DFT results

Ti5Mo [#164]
functional: HSE06 hybrid DFT
calculated band gap: 0.00 eV

Ga4P2AsSb [#156]
functional: DFT (PBEsol)
calculated band gap: 0.00 eV

ScV2B6 [#191], 42% unlike-species pairs, P6/mmm ordering
functional: HSE06 hybrid DFT
calculated band gap: 0.00 eV

cubic Laves phase ZrFe2, with the lattice vectors of NpFe2
functional: r2SCAN+SOC
calculated band gap: 0.00 eV

Ti3S4Te2 [#156]
functional: HSE06+D3(BJ)
calculated band gap: 0.00 eV

BaTa4C6 [#123], with the lattice vectors of BaTa4O6
functional: HSE06 hybrid DFT
calculated band gap: 0.00 eV

Ni4Mo3WS16 [#5]
functional: HSE12
calculated band gap: 0.00 eV

Nb2AlN [P63/mmc]
functional: HSEsol
calculated band gap: 0.00 eV

ZnRhSi2 [#129], uniaxially strained by +4.5% along [010]
functional: HSE06 hybrid DFT
calculated band gap: 0.00 eV

Au3Hg2In3Se8 [#81], with the lattice vectors of Ag3Hg2In3Se8
functional: r2SCAN meta-GGA
calculated band gap: 0.00 eV

zinc silicon phosphide (ZnSiP2) [#39]
functional: evGW0@r2SCAN
calculated band gap: 0.92 eV
experiment: ZnSiP2 (chalcopyrite, I-42d): band gap = 2.1 eV (earlier experiments on single crystals)

Cu6NAsBi2 [Fm-3m]
functional: HSE06 hybrid DFT
calculated band gap: 0.00 eV